DFT results

B1 LuS; PBE+D3; formation energy -2.0 eV/atom; vs measured: formation enthalpy -416.6 kJ/mol (powder, 298 K, Knudsen effusion mass spectrometry with Gibbs-Duhem integration)
Ba₃TaTi₂O₉ (P4/mmm); DFT-r2SCAN; formation energy -3.4 eV/atom
perovskite Ti₃AlC; DFT-r2SCAN (remark: doubtful: it includes the strain energy of another functional's geometry); formation energy -0.7 eV/atom
TaWTi2Si4 (Pmm2); PET-OMat-S (machine-learned potential); formation energy -0.3 eV/atom
LiHTa₂O₆ (R3); DFT-PBE; formation energy -2.2 eV/atom
L12 AgAu₃; PET-OMat-S (machine-learned potential); formation energy -0.1 eV/atom
Ba2Bi2O5 (P21/c); WC (remark: doubtful: it includes the strain energy of another functional's geometry); formation energy -1.9 eV/atom
TiSi2 (I4/mmm); PW91 (remark: doubtful: it includes the strain energy of another functional's geometry); formation energy -0.3 eV/atom; vs measured: TiSi2 (Fddd): formation enthalpy -42.9 kcal/mol (298 K)
LuYAl₂O₆ (Pmma), Pmma ordering, 67% unlike pairs; DFT-r2SCAN; formation energy -3.6 eV/atom
cubic perovskite YAlO3 (Pm-3m); TPSS; formation energy -3.4 eV/atom; vs measured: YAlO3 (perovskite, Pnma): formation enthalpy -3.7589 eV/atom (298 K)
Hf₃N₄ (I4̄3d); MACE-MPA-0 (machine-learned potential); formation energy -1.5 eV/atom
Ag₂In₂Sn (Cm); DFT-PBEsol; formation energy 0.0 eV/atom